Task: estimate the SevenNet-l3i5 (machine-learned potential) result for S substituting for N (site 1 of 3) in Hf2Zr4CN5 [Pmmm] (1 in 20).
Answer: substitutional energy 1.85 eV

Q: What does r²SCAN+rVV10 give for a 2D slab of CaGe2P2 [R-3m, No. 166] (2-layer slab)?
A: The density of states N(E) averaged over approximately EF ± 0.2 eV is 0.075 states/eV per atom.

Q: What does MACE-MPA-0 (machine-learned potential) give for Cd4SSe3 [Amm2]?
A: The bulk elastic modulus is 41 GPa.

Q: What does PBEsol+DMFT give for Ru at the Zr position in 1T-zirconium ditelluride [P-3m1, No. 164] (site fraction 1/9)?
A: The largest screened d-shell local moment in the paramagnetic phase is 0.260 μ_B and the maximum instantaneous local moment of a d shell is 1.450 μ_B.

Q: What does r²SCAN+rVV10 give for neutral interstitial N in ordered In0.6Ga0.4N [R3m, No. 160] (30-atom supercell, referenced to the pure elements) (remark: doubtful: it includes the strain energy of another functional's geometry)?
A: The defect formation energy is 2.93 eV.

Q: What does r2SCAN give for a neutral Pd interstitial in PdAg15 [P-6m2] (32-atom cell)?
A: The density of states N(E) averaged over approximately EF ± 0.4 eV is 0.278 states/eV per atom.

Task: estimate the MACE-MPA-0 (machine-learned potential) result for Cd at the Mn position (site 1 of 2) in Mn4CrSe8 [R-3m, No. 166] (site fraction 1/8).
Answer: substitutional energy 0.30 eV

Q: What does r2SCAN give for Ba2CPNBr2 [Cm, No. 8]?
A: The VRH shear modulus G is 8.27 GPa, the VRH Young's modulus is 22.64 GPa, the Poisson's ratio (Hill) is 0.369, the polycrystalline longitudinal sound velocity is 3.236 km/s, the shear sound speed (polycrystalline) is 1.475 km/s and the elastic-constant Debye temperature TD is 158.1 K.

Q: What does MN15-L give for a neutral Fe vacancy in Fe2PtAl3 [P4/mmm] (24-atom cell)?
A: The density of states N(E) averaged over approximately EF ± 0.4 eV is 0.639 states/eV per atom, the near-EF spin polarization is -51.82 %, the total magnetic moment per cell is 13.79 μ_B and the maximum atom-resolved spin moment is 2.452 μ_B.

Task: estimate the HSE06 result for a (11-20) slab of SnHgS2 [R-3m, No. 166] (3.6 Å thin film).
Answer: ionization potential 5.93 eV

Q: What does rVV10 give for Cd at the Au position (next to 4 Au, 6 Pd and 2 Sc) in Sc2Pd5Au5 [C2/m, No. 12] (site fraction 1/15)?
A: The density of states N(E) averaged over approximately EF ± 0.4 eV is 0.332 states/eV per atom.

Task: estimate the r2SCAN result for Ag at the Cd position (next to 4 S) in ordered Mg0.4Cd0.6S0.8Te0.2 [I-4m2, No. 119] (site fraction 1/15) (remark: doubtful).
Answer: total magnetic moment per cell 0.996 μ_B

Q: What does SOGGA give for Cd at the Zn position in ordered Zn2Sn0.5Ge0.5O4 [I-4m2, No. 119] (site fraction 1/8)?
A: The substitutional energy is 1.06 eV.

Q: What does PBEsol+DMFT give for Rh7Ni2 [P-31m]?
A: The largest screened d-shell local moment in the paramagnetic phase is 0.247 μ_B, the maximum instantaneous local moment of a d shell is 1.310 μ_B and the effective mass enhancement is 1.414.

Q: What does r²SCAN+D4 give for a sheet of BiSb3SeTe5 [Cm] (2 layers) (remark: doubtful)?
A: The electron affinity χ is 4.20 eV.

In the lab, bulk V2O5 (Pmmn) shows a smallest direct gap of 2.3 eV (powder, diffuse reflectance).
Task: estimate the PBEsol result for a (100) slab of orthorhombic vanadium pentoxide [Pmmn, No. 59] (5.3 Å thin film).
Answer: computed direct band gap 2.527 eV